Calculated properties

Cd4ZnSe3STe [C2], Imm2 order with 40% unlike pairs / r2SCAN / atomic volume: 28.0 Å3/atom
Cd2OTe [I-42d], -1.5% biaxial strain in the (100) plane / PBEsol / atomic volume: 23.3 Å3/atom
TiSe2 (titanium diselenide) [P6_3mc, no. 186], (0001) biaxial strain, ε = -1.6% / rev-vdW-DF2 / atomic volume: 21.5 Å3/atom; vs experimental value: unstrained TiSe2 (P-3m1): volume = 21.60 Å³/atom (diffraction)
AgZrF6 [Fm-3m, no. 225] / PBEsol / atomic volume: 18.4 Å3/atom
Pd5Ru [C2/m, no. 12], uniaxial strain ∥ [100]: -0.8% / SOGGA / atomic volume: 14.1 Å3/atom
AgLiGe2 [P-6m2, no. 187] / HSE12 / atomic volume: 34.6 Å3/atom
Co3W [Pm-3n, no. 223] / r2SCAN / atomic volume: 11.8 Å3/atom; vs experimental value: Co3W (P63/mmc): volume = 11.69 Å³/atom (diffraction)
TiGeO4 [I-4m2, no. 119] / r2SCAN / atomic volume: 11.0 Å3/atom
AgLiGeN2 [P-4m2, no. 115] / SevenNet-l3i5 (machine-learned potential) / atomic volume: 12.8 Å3/atom
Ba2Sr2Se3Te [I4/mmm], at 6 GPa / HSE06 / atomic volume: 31.6 Å3/atom
4H-zinc sulphide / Stillinger-Weber (force field) / atomic volume: 19.7 Å3/atom; vs experimental value: volume = 19.81 Å³/atom (4-layer polytype, diffraction)
W3Ti2Ta3 [Immm, no. 71], uniaxial strain ∥ [001]: +1.6% / PET-MAD-S 1.6 (machine-learned potential) / atomic volume: 17.0 Å3/atom